DFT results

In the lab, BP (F-43m) shows a smallest direct gap of 4.25 eV (film, photo- and electroreflectance).
Q: What does HSE06 give for zinc-blende BP (F4̄3m)?
A: The calculated lowest direct bandgap is 4.369 eV.

Q: What does r2SCAN give for Sr₂FeAs₂O₈ (C2/m)?
A: The maximum local spin moment is 3.670 μB.

Q: What does PBEsol give for Pb₂HfSnO₆ (P4/mmm)?
A: The calculated lowest direct bandgap is 2.331 eV.

Q: What does PBE give for ordered Cd₀.₅Zn₀.₅S (R3m)?
A: The lowest zone-centre optic mode frequency (negative when imaginary) is 55.93 cm^-1.

Q: What does GFN1-xTB (tight binding) give for AlB5N5P (P3m1) (at 8 GPa) (remark: doubtful: it relaxed to a cell whose proportions differ from the given one's by over 8%)?
A: The mean atomic volume is 8.8 Å^3/atom.

Task: estimate the rev-vdW-DF2 result for MoRu (P6̄m2).
Answer: mean density of states in a window of roughly ±0.2 eV centred on EF 0.894 states/eV per atom and Fermi-surface average of vF 5.181 10⁵ m/s

In the lab, YSe (Fm-3m) at ambient pressure shows a = 5.75 Å (diffraction).
Task: estimate the PBEsol result for rock-salt YSe (Fm-3m) (at 1 GPa).
Answer: lattice constant a 5.671 Å, D_calc 6.115 g/cc, average nearest-neighbor distance 2.835 Å, minimum first-shell distance around Y 2.835 Å, largest Y–ligand distance in the first coordination shell 2.835 Å and ΔV/V -1.113 %

Task: estimate the LDA result for Ga₆Al₂TeSe₇ (P3m1) ((101̄0) biaxial strain, ε∥ = +1%, ε⊥ = 0).
Answer: average electron effective mass 0.12 m_e

Task: estimate the PBE result for Ba₂Mn₂Sb₃Bi (Immm) (-3% (001) biaxial strain).
Answer: maximum local spin moment 3.724 μB, strain energy per atom 14.52 meV/atom and mean in-plane stress σ∥ (positive = tensile) -2.579 GPa

Experimentally, Pb0.5Sr0.5TiO3 (alloy) has an optical gap of 3.55 eV (film).
Q: What does PBE give for SrPbTi₂O₆ (Pmm2) ((010) biaxial strain, ε∥ = -2.25%, ε⊥ = 0)?
A: The calculated band gap Eg is 1.87 eV.

Task: estimate the GLLB-SC result for ordered Hf₀.₅Zr₀.₅Cl₄ (P2).
Answer: calculated band gap Eg 6.03 eV

Task: estimate the rev-vdW-DF2 result for GeSiCSn (P3m1) (at 2 GPa).
Answer: mean density of states in a window of roughly ±0.2 eV centred on EF 0.182 states/eV per atom

As measured, Cu2MnSn (Heusler, Fm-3m) has an ordered moment of 4.1 μB (for Mn).
Q: What does LDA give for Cu2MnSn (Cmcm)?
A: The mean density of states in a window of roughly ±0.2 eV centred on EF is 0.483 states/eV per atom, the spin polarization near the Fermi level is -27.03 % and the maximum local spin moment is 3.834 μB.

Task: estimate the PBEsol result for Zr2FeAu3 (R-3m) (remark: doubtful).
Answer: mean atomic volume 17.2 Å^3/atom

Q: What does r2SCAN+rVV10 give for ScInAlN₃ (Cm) (remark: doubtful)?
A: The orientationally averaged effective hole mass (harmonic average) is 0.658 m_e.

Q: What does PBE give for HfZr5N6 (C2/m) (+2% biaxial strain in the (100) plane, other dimensions held)?
A: The calculated band gap Eg is 0.00 eV.

Q: What does vdW-DF2 give for NiCoPtAl₃ (P4mm) (constrained to the RhCoPtAl₃ lattice)?
A: The net magnetic moment μ is 0.10 Bohr magnetons per atom.

Q: What does TPSS give for LiInIr4O8 (F-43m)?
A: The mean density of states in a window of roughly ±0.4 eV centred on EF is 0.264 states/eV per atom.

Q: What does PBEsol give for Mg₂PtPd (Fm3̄m) (under uniaxial strain of +1% in the [111] direction)?
A: The mean density of states in a window of roughly ±0.2 eV centred on EF is 0.367 states/eV per atom and the Fermi-surface average of vF is 7.667 10⁵ m/s.

Task: estimate the PBEsol result for HfMoO5 (I4mm) (at 2.5 GPa).
Answer: mean atomic volume 18.7 Å^3/atom

Experimentally, unstrained NiO (Fm-3m) has a volume of 9.12 Å³/atom (diffraction).
Q: What does rigid-ion Morse (force field) give for bunsenite (NiO) (+1.6% (110) biaxial strain) (remark: not the ground state)?
A: The mean atomic volume is 9.4 Å^3/atom.

Task: estimate the PBEsol result for a free-standing 2D crystal of SnPt₂S₂Te₃Se (uniaxial strain of +1.2% parallel to the shortest primitive vector).
Answer: average electron effective mass 0.96 m_e

Task: estimate the WC result for TaTiAl2 (I4/mmm).
Answer: formation energy per atom -0.33 eV/atom

Q: What does PBEsol give for Mo₆RuNi (Pm3̄) (-4.5% uniaxial deformation along [001], cell otherwise fixed)?
A: The mean density of states in a window of roughly ±0.2 eV centred on EF is 1.215 states/eV per atom, the strain energy per atom is 53.53 meV/atom and the uniaxial stress (+ tensile, − compressive) is -27.48 GPa.